DFT results

1. Hf₃CoNi₂Si₃ in P3m1: HSE06 hybrid DFT calculated band gap 0.00 eV
2. GaAl₅As₄Sb₂ in P3m1: revTPSS mean atomic volume 25.0 Å^3/atom
3. Lu₃Fe₂Co₆Ni in R-3m: r2SCAN meta-GGA ΔEf -0.20 eV atom⁻¹
4. CdNi₅ in Cmmm: r2SCAN meta-GGA (remark: doubtful) ΔEf 0.11 eV atom⁻¹
5. iridium monoboride in Cmcm, +1.5% equibiaxial strain in (010): HSEsol mean atomic volume 11.2 Å^3/atom
6. Nb₆GaSn in Pm-3: N12 electronic DOS in a window of about ±0.2 eV centered on the Fermi energy 1.521 states/eV per atom
7. Ti₄W₅ in P-3m1: PET-OMAD-S (machine-learned potential) bulk elastic modulus 186 GPa
8. La₂Y₃LuO₉ in P3m1: SevenNet-0 (machine-learned potential) ΔEf -3.50 eV atom⁻¹
9. D03 Mn₃Ga in Fm-3m: r2SCAN meta-GGA (remark: not the ground state) mean atomic volume 13.1 Å^3/atom
10. RbUF₆ in R-3: DFT (PBEsol) bulk elastic modulus 11 GPa
11. CH₃N₃O₂S in P-1, at 1.5 GPa: RS-DDH calculated minimum direct band gap 7.488 eV
12. Fe₃Co₂ in P-3m1: DFT (PBEsol) ΔEf 0.31 eV atom⁻¹
13. Ag₇Si₂ in P-3m1: BEEF-vdW mean atomic volume 17.8 Å^3/atom
14. Co₃RuNi₄Si₄ in P-1, under biaxial strain of +2% in the (100) plane, other dimensions fixed: r2SCAN meta-GGA calculated band gap 0.00 eV
15. HfSnGe2O8 in C2/m: HSE06 hybrid DFT calculated band gap 3.72 eV
16. MnCoNi₂ in Pmmm, +0.75% equibiaxial strain in (001): DFT-LDA electronic DOS in a window of about ±0.4 eV centered on the Fermi energy 1.379 states/eV per atom, maximum local spin moment 2.586 Bohr magnetons
17. La₄NiO₈ in Cmmm, ε_[001] = -0.5%, uniaxial: r2SCAN meta-GGA lattice parameter a 5.312 angstrom, lattice parameter b 12.72 angstrom, unit cell dimension c 5.281 angstrom, ρ 6.907 g/cm^3, average nearest-neighbor distance 2.094 angstrom, shortest center-to-vertex distance in the Ni coordination polyhedron 1.827 angstrom
18. Ca10N4SeS3 in P1: HSE06 hybrid DFT bulk elastic modulus 63 GPa
19. CuCoSnTe4 in Imma: PET-OMat-S (machine-learned potential) mean atomic volume 26.5 Å^3/atom
20. Hf₂V₃Mo₂ in R-3m: HSE06 hybrid DFT (remark: doubtful: this method may have relaxed the cell to another structure than the given one) ΔEf 0.13 eV atom⁻¹
21. Y3Ni2ZnAl3 in P-62m: r2SCAN meta-GGA mean atomic volume 18.7 Å^3/atom
22. Co2Sn in P63/mmc: DFT (PBEsol) net spin moment 0.39 μB/atom; vs experimental value: saturation moment per atom = 0.2667 μB (polycrystal, 10 K, magnetometry)
23. NiAu8 in I4/mmm, +2% uniaxial strain along [100]: EAM (force field) mean atomic volume 16.4 Å^3/atom
24. Au₂PbGa₂ in P6₃/mmc: DFT-LDA ΔEf -0.21 eV atom⁻¹